Calculated properties

Crystal	Symmetry	Case	Functional	Remark	Result	measured
hexagonal Gd₂O₃	P3̄m1	-	PW91	-	largest on-site spin moment 6.903 μ_B	-
hexagonal Ni₂SSe	P6̄m2	+1% uniaxial strain parallel to [11̄00]	PBE	-	avg. transverse strain εT -0.400 %	-
orthorhombic hafnium tantalum titanium silicide (HfTaTi₂Si₄)	Pmmm	-	PET-MAD-S 1.6 (machine-learned potential)	-	lowest Γ-point phonon frequency excluding acoustic modes (imaginary reported as negative) -90.28 cm⁻¹	-
trigonal Cd₄S₃Te	P3m1	under biaxial strain of -1.2% in the (0001) plane	Stillinger-Weber (force field)	without LO-TO splitting	top zone-centre optical mode 374 cm⁻¹	-
hexagonal FeSe	P63/mmc	-	PBEsol	-	electronic DOS in a window of about ±0.2 eV centered on the Fermi energy 1.049 states/eV per atom; spin polarization near the Fermi level -36.79 %; largest on-site spin moment 1.750 μ_B	-
rhombohedral titanium bismuth scandium oxide (TiBiSc₂O₆)	R32	-	PBE	doubtful	electronic DOS in a window of about ±0.2 eV centered on the Fermi energy 0.272 states/eV per atom; spin polarization near the Fermi level 28.57 %	-
monoclinic platinum palladium selenide (PtPdSe₄)	P2₁/c	-	PET-MAD-S 1.6 (machine-learned potential)	doubtful: it includes the strain energy of another functional's geometry	ΔEf -0.32 eV atom⁻¹	-
triclinic sodium lithium iron oxide (Na₃LiFe₄O₈)	P1	-	PBE	-	largest on-site spin moment 3.243 μ_B	-
monoclinic lithium silver fluoride (LiAgF₂)	Cm	-2.4% uniaxial strain parallel to [100]	PBEsol	-	electron effective mass 0.76 mₑ	-
Ga6Se5S	-	sheet	HSE06@PBE	doubtful	CBM depth below vacuum 3.49 eV	-
trigonal strontium zinc phosphide (SrZn₂P₂)	P3̄m1	sheared by +1.5% between the [112̄0] and [0001] axes	HSE06@PBE	-	calculated E_gap 1.49 eV	unstrained SrZn2P2 (P-3m1): band gap = 1.7 eV (powder, diffuse reflectance)
Mo3CrN4	P-3m1	+1.6% uniaxial strain along [1-100]	PBEsol	-	average volume per atom 9.4 Å³/atom	-
Hf3Nb4	Fmm2	-	PET-OMat-S (machine-learned potential)	-	lowest Γ-point phonon frequency excluding acoustic modes (imaginary reported as negative) -49.91 cm⁻¹	-
rhombohedral silver yttrium sulfide (AgYS₂)	R3̄m	keeping the NaYS₂ lattice	HSE06@PBE	-	calculated minimum direct energy gap 3.741 eV	-
rhombohedral GePb₄	R3̄m	-	PBEsol	-	electronic DOS in a window of about ±0.2 eV centered on the Fermi energy 0.291 states/eV per atom; isotropic shear modulus μ (Hill approximation) 10.30 GPa; E_VRH 28.06 GPa; C11 47.95 GPa; C12 24.39 GPa; C13 27.53 GPa	-
tetragonal calcium zirconium titanium oxide (Ca₂ZrTiO₆)	P4/mmm	-	rigid-ion Morse (force field)	without LO-TO splitting	top zone-centre optical mode 1045 cm⁻¹	-